PBE run on tetragonal C3Si (space group P-4m2, No. 115) finished: calculated band-gap energy = 1.3 eV
vdW-DF run on tetragonal Sr2SnGeF8 (space group P4mm, No. 99) finished: calculated band-gap energy = 3.9 eV
PBE0@PBE run on MoSeTe (space group P-3m1) finished: calculated band-gap energy = 1.5 eV
HSE06@PBE run on monoclinic InGa3O6 (space group Cm, No. 8) finished: calculated band-gap energy = 3.6 eV; vs experiment: (In0.25Ga0.75)2O3 (alloy): band gap 4.55 eV (PLD film)
HSE06@PBE run on monoclinic SnSiO4 (space group P21, No. 4), +5.4% shear strain between [100] and [010] finished: calculated band-gap energy = 4.2 eV
HSE06 run on plumbous chloride, atomically thin sheet, +1.5% biaxial strain in its plane finished: calculated band-gap energy = 4.0 eV
r²SCAN run on Co2PtNiSi4 (space group Pm) finished: calculated band-gap energy = 0.0 eV
LDA run on orthorhombic Sc5InN6 (space group Cmmm, No. 65), -3% biaxial strain in the (001) plane (remark: doubtful: the gap is so narrow that the bands may be crossed or inverted) finished: calculated band-gap energy = 0.1 eV
HSEsol run on ottemannite ditin trisulfide (space group Pnma, No. 62), +3% biaxial strain in the (010) plane, other dimensions held finished: calculated band-gap energy = 1.3 eV; vs experiment: unstrained Sn2S3 (Pnma): band gap 1.15 eV (powder, optical measurement)
PBEsol run on MnCdTe2 (space group R3m), spins ferromagnetic finished: calculated band-gap energy = 0.2 eV; vs experiment: MnCdTe2 (alloy, F-43m): band gap 2.1 eV (293 K, optical absorption edge)
B3LYP run on orthorhombic Ga4PAs3 (space group Amm2, No. 38), on the lattice of Al4PAs3 finished: calculated band-gap energy = 1.8 eV; vs experiment: Ga4PAs3 (alloy, F-43m): band gap 1.72 eV (film, photoluminescence)
PBE0@PBE run on SnBi2Sb2Te7 (space group P3m1), +1.6% biaxial strain in the (0001) plane (remark: doubtful: the step to a band edge, which was taken from another method's bands, may not hold here) finished: calculated band-gap energy = 0.7 eV